According to r2SCAN, monoclinic AlCuGe$_{2}$N$_{4}$ in Pc has an average volume per atom of 10.9 Å^3/atom.
According to r²SCAN+U, Li2HfVO4 in I-4m2 has a magnetic moment per atom of 0.00 μB/atom.
At the r2SCAN level, the (0001) surface plane of hexagonal TaInSe$_{2}$ in P-6m2 (remark: on the In side of (0001), nearest to In) shows an activation barrier E$_{a}$ for dissociative adsorption of H$_{2}$(g) calculated with the r2SCAN functional of 1.38 eV, an E$_{TS}$ for H$_{2}$ dissociation in r2SCAN of 1.38 eV and a r2SCAN final-state (FS) energy of H$_{2}$ split into neighbouring adsorbates of 1.11 eV.
At the r2SCAN level, orthorhombic Zn$_{5}$ReZr$_{6}$ in Cmmm shows a shear modulus G of 53 GPa and a Young's modulus E of 138 GPa.
At the r2SCAN level, trigonal Ir$_{3}$Ge$_{2}$ in P-3m1 (remark: with spin-orbit coupling) shows an E$_{hull}$ (compound itself excluded from the hull) of 109 meV/atom.
At the r2SCAN level, langasite-type Zn$_{3}$La$_{3}$Ge$_{2}$SbO$_{14}$ shows a calculated band-gap energy of 3.55 eV.
According to r2SCAN, the (110) surface plane of tetragonal Al$_{2}$MgLi in I4/mmm has a work function φ of 4.01 eV.
According to r²SCAN+U+rVV10, triclinic Cu(NO$_{3}$)$_{2}$ (copper nitrate) in P-1 has an average volume per atom of 12.4 Å^3/atom. In experiments on Cu(NO3)2 (Pmn21), the volume is 12.92 Å³/atom (diffraction).
According to r²SCAN+rVV10, monoclinic Ag$_{4}$TeO$_{5}$ in C2/c (remark: with most of the surface rearranged) has an equilibrium crystal shape (ECS) flatness of 1.21, a percentage of total facet area from the dominant form in the equilibrium morphology of 25 % and an area-weighted mean surface energy from the Wulff construction of 0.84 J/m^2.
At the r²SCANh level, Cu2Nb7TcO20F in Cm shows an average volume per atom of 10.9 Å^3/atom.
According to r2SCAN, TiPd2 in I4/mmm has a theoretical density of 9.48 g/cm³, an E$_{hull}$ (compound itself excluded from the hull) of -6 meV/atom, a crystal binding energy relative to isolated atoms of 4.94 eV/atom and a N(E$_{F}$) of 0.65 per eV per atom.
At the r²SCAN+rVV10 level, trigonal Ga$_{3}$O$_{4}$F in P-3 shows an average volume per atom of 10.1 Å^3/atom.
According to r²SCAN+rVV10, orthorhombic Al$_{4}$MgAs$_{4}$Te in Pca2$_{1}$ has a shear modulus G of 33 GPa and a Young's modulus E of 86 GPa.
According to r²SCAN+rVV10, hexagonal Sn$_{5}$Nb$_{16}$C$_{12}$ in P6$_{3}$/mmc has a heat of formation of -0.58 eV/atom.
According to r2SCAN, tetragonal PdSe (palladium(II) selenide) in P4$_{2}$/mmc has a heat of formation of -0.35 eV/atom.
At the PBEsol level, cubic InMg$_{3}$NaTe$_{5}$ in P2$_{1}$3 shows a shear modulus G of 10 GPa and a Young's modulus E of 25 GPa.
According to r²SCAN+rVV10, the (13-1) surface of BeF2 in C2/m has a surface energy per unit area of 0.42 J/m^2.
At the r2SCAN level, Ag2HgSiSeS3 in Cm shows a heat of formation of -0.39 eV/atom.
According to HSE06, monoclinic Mo$_{2}$V$_{2}$O$_{11}$ in C2 has a calculated min. direct gap of 2.77 eV and a calculated band gap including spin-orbit coupling of 2.47 eV.
According to r²SCAN+rVV10, monoclinic Mg$_{3}$K$_{4}$Rb$_{2}$Si$_{3}$Te$_{6}$Se$_{6}$ in C2 has a theoretical density of 3.51 g/cm³, an E$_{hull}$ (compound itself excluded from the hull) of 56 meV/atom and a crystal binding energy relative to isolated atoms of 3.35 eV/atom.
At the r2SCAN level, Mn2Ir3Ga in P4/mmm shows an average volume per atom of 13.9 Å^3/atom.
At the derived from HSE06, and from the study of doping limits (r²SCAN+rVV10, against HSE06's band edges) level, trigonal AlBePSe in P3m1 shows a separation of the n-type and p-type Fermi-level pinning energies of 1.27 eV.
According to r²SCAN, from the elastic constants, monoclinic Ta$_{4}$GaInTe$_{4}$ in C2/m has a v$_{L}$ (polycrystal) of 2.42 km s⁻¹, a polycrystalline transverse sound velocity of 1.37 km s⁻¹ and a Debye temperature (T$_{D}$) derived from the elastic tensor of 132 K.
At the r2SCAN level, hexagonal Nb$_{2}$Be$_{3}$N$_{4}$ in P6$_{3}$/mmc shows a magnetic moment per atom of 0.00 μB/atom.
According to r2SCAN, tetragonal Sn$_{2}$K$_{4}$GeSi in I-4 has an average volume per atom of 34.4 Å^3/atom.
At the r²SCAN+rVV10 level, rhombohedral Sn$_{2}$KSb$_{2}$ in R-3m shows a theoretical density of 5.20 g/cm³, an E$_{hull}$ (compound itself excluded from the hull) of 24 meV/atom and a N(E$_{F}$) of 0.47 per eV per atom.
According to r²SCAN+D4, 1T'-tantalum ditelluride in C2/m has an area-weighted mean surface energy from the Wulff construction of 0.31 J/m^2, a percentage of total facet area from the dominant form in the equilibrium morphology of 50 %, an equilibrium crystal shape (ECS) flatness of 2.53, an elongation of the crystal's equilibrium form of 1.04, a sphericity of the Wulff shape of 0.77 and a formation energy of a 5 nm nanoparticle of -0.350 eV/atom.
At the r2SCAN level, the (010) surface plane of orthorhombic BeTi$_{3}$Ge$_{4}$Sb$_{2}$ in Cmcm shows a surface energy per unit area of 0.55 J/m^2.
According to r2SCAN, cubic CuW$_{26}$ in Im-3m (no spin) has a theoretical density of 18.85 g/cm³, a crystal binding energy relative to isolated atoms of 7.75 eV/atom and a N(E$_{F}$) of 0.474 per eV per atom.
According to r2SCAN, tetragonal HfRbAsSe in P4/nmm has a magnetic moment per atom of 0.00 μB/atom.
At the r2SCAN level, triclinic Pb$_{3}$P$_{4}$O$_{13}$ in P1 shows a shear modulus G of 25 GPa and a Young's modulus E of 66 GPa.
At the r2SCAN level, the (311) surface plane of cubic ZrOs$_{2}$Si in Fm-3m shows a surface energy per unit area of 2.32 J/m^2.